{"compound": "RuW2NbO8", "space_group": "Cmmm", "system": "+3% uniaxial strain along [001]", "method": "PBEsol", "remark": "doubtful", "density of states N(E) averaged over approximately EF ± 0.4 eV [states/eV per atom]": 0.333}
{"compound": "Ge₂MnS₄", "system": "nanosheet", "method": "LDA", "magnetic moment per atom [μB/atom]": 0.36}
{"compound": "Ti₃Co₃GeSi₂", "space_group": "P6̄2m", "method": "optB86b-vdW", "ΔHf [eV atom⁻¹]": -0.72}
{"compound": "Li₃Ag₂CrF₈", "space_group": "R3̄m", "method": "r²SCAN", "magnetic moment per atom [μB/atom]": 0.21}
{"compound": "ordered Zr₀.₅Ti₀.₅O₂", "space_group": "Pmn2₁", "system": "biaxially strained by +1.6% in the (010) plane", "method": "PBEsol", "total energy per atom referenced to zero strain [meV/atom]": 4.877, "half-trace of the in-plane stress tensor (compression negative) [GPa]": 2.735}
{"compound": "LiBi8InTe14", "space_group": "P2/m", "system": "-3% uniaxial strain along [010]", "method": "PET-OMat-S+D3(BJ) (machine-learned potential)", "total energy per atom referenced to zero strain [meV/atom]": 3.753, "tension-positive uniaxial stress [GPa]": -1.288}
{"compound": "La₃Si₂N₃O₄", "space_group": "I4̄m2", "method": "PET-OMAD-S (machine-learned potential)", "bulk modulus [GPa]": 144}
{"compound": "HgSb₃", "space_group": "Pm3̄m", "system": "same cell size and shape as HgBi₃", "method": "LDA", "lowest Γ-point phonon frequency excluding acoustic modes (imaginary reported as negative) [cm-1]": -66.47}
{"compound": "Cu3Sn", "space_group": "P63/mmc", "system": "-1.5% uniaxial strain along [1-100]", "observed": "unstrained Cu3Sn (Cmcm): volume 14.29 Å³/atom (293 K, diffraction)", "method": "PBEsol", "average volume per atom [Å³/atom]": 13.8}
{"compound": "14H-SiC", "system": "biaxially strained by -1.5% in the (101̄0) plane", "method": "MACE-MPA-0 (machine-learned potential)", "total energy per atom referenced to zero strain [meV/atom]": 7.820, "half-trace of the in-plane stress tensor (compression negative) [GPa]": -8.119}
{"compound": "YScIn₂N₄", "space_group": "R3̄m", "system": "uniaxial strain ∥ [112̄0]: -1.5%", "method": "SCAN", "calculated VBM–CBM gap [eV]": 2.26}
{"compound": "YFeAl", "space_group": "Amm2", "method": "PBE", "calculated gap between occupied and unoccupied bands at the sampled k-points (may overestimate the band gap, reported as 0 below 0.1 eV) [eV]": 0.00}
{"compound": "Sr₂RhO₂S₂", "space_group": "I4/mmm", "method": "MACE-MPA-0 (machine-learned potential)", "average volume per atom [Å³/atom]": 19.0}
{"compound": "Al₄PbSi", "space_group": "R3m", "method": "r2SCAN+rVV10", "calculated VBM–CBM gap [eV]": 0.00}
{"compound": "w-BN", "system": "uniaxial strain ∥ [112̄0]: -1.6%", "observed": "BN (hexagonal layered, P63/mmc): smallest direct gap 6.36 eV (film, 300 K, photocurrent excitation spectroscopy)", "method": "GW (G0W0@PBE)", "calculated minimum direct energy gap [eV]": 10.25}
{"compound": "Pt₅InSi", "space_group": "P4/mmm", "method": "PET-OMat-S (machine-learned potential)", "average volume per atom [Å³/atom]": 16.3}